DFT results

With DFT-PBE, we obtain for Y2Ru2GeSi (Pmn21, #31) (+1.5% uniaxial strain along [100]) a V/N of 18.5 A^3/atom.

With DFT-PBEsol, we obtain for BaZrAg2Sb4 (P4mm) a V/N of 26.2 A^3/atom.

With DFT-PBE, we obtain for LaYAl4 (F-43m, #216) a V/N of 21.5 A^3/atom.

With PET-OMAD-S (machine-learned potential), we obtain for paraelectric LiNbO3 (R-3c) (-1% biaxial strain in the (11-20) plane) a V/N of 10.4 A^3/atom. As measured, unstrained LiNbO3 (R-3c) has a volume of 10.29 Å³/atom (diffraction).